First-principles data

Pt2SnBi, (001) film, about 15 Å thick ({10-10} on the underlying hexagonal axes), with Sb for the outermost Bi by N12 => work function φ 4.40 eV
Nb2AgF12, O_F center (site 3 of 6) in a sheet, 1-in-24 replacement by DFT-PBEsol => computed width of the largest electronic gap close to E_F 2.913 eV, computed highest occupied to lowest unoccupied eigenvalue gap 0.000 eV
delafossite AgInO2 (space group R-3m) by GW (G0W0 from HSE06) => computed VBM–CBM gap 2.13 eV [lab value: optical gap 1.9 eV (optical onset)]
Sr6Pt2Pd (space group #162), (10-11) surface plane, thickness t = 14.1 Å by DFT (LDA) => mean density of states in a window of roughly ±0.2 eV centred on E_F 0.539 states/eV per atom
PuRu (space group #221) by DFT-r2SCAN (remark: doubtful) => average volume per atom 19.6 Å^3/atom [lab value: volume 19.03 Å³/atom (diffraction)]
ordered LiNbSe1.5S0.5 (space group #156), (11-20) surface plane, thickness t = 5.2 Å by DFT-r2SCAN => valence band maximum below the vacuum level 4.64 eV
MoIr3Al2 (space group #123), (110) surface plane, thickness t = 12.2 Å by PET-OMAD-S (machine-learned potential) => surface energy γ 2.64 J/m²
Ta4B3Sn (space group #194), neutral V_B center (site 1 of 2), 48-site supercell, all Δμ = 0 relative to the elemental phases by DFT-HSE06 (remark: doubtful: it includes the strain energy of another functional's geometry) => E_form 1.93 eV
D019 MoCo3, Ni_Mo center, 1-in-6 replacement by DFT-PBEsol => spin polarization near the Fermi level -14.95 %, net magnetic moment of the simulation cell (spin only) 11.1 μB, maximum local spin moment 0.856 μB
Mg9In2Al (space group #123), Cd_Mg center (site 1 of 4), 1-in-36 replacement by DFT (LDA) => substitution energy E_sub -0.13 eV
scheelite-type YVO4, Ag_Y center, 1-in-4 replacement by DFT-r2SCAN => net magnetic moment of the simulation cell (spin only) 2 μB, maximum local spin moment 0.650 μB
MgY2Al (space group P4/mmm), Ga substituting for Al, 1 in 8 by PET-OMAD-S (machine-learned potential) => substitution energy E_sub -0.38 eV
Ba2LaAu (space group P4mm), (110) surface, 5.5 Å film by DFT-PBEsol => mean density of states in a window of roughly ±0.2 eV centred on E_F 1.600 states/eV per atom
Ga7P6As (space group #160), neutral P_Ga center (site 2 of 7), 42-site supercell, all Δμ = 0 relative to the elemental phases by DFT-r2SCAN => E_form 3.23 eV
CaAg6In6 (space group #12), Zn_Ag center (site 1 of 2), 1-in-12 replacement by optB88-vdW => mean density of states in a window of roughly ±0.4 eV centred on E_F 0.339 states/eV per atom
ZnCd2In3P3Se3 (space group #8) by DFT-PBEsol => formation energy from the elements -0.38 eV/atom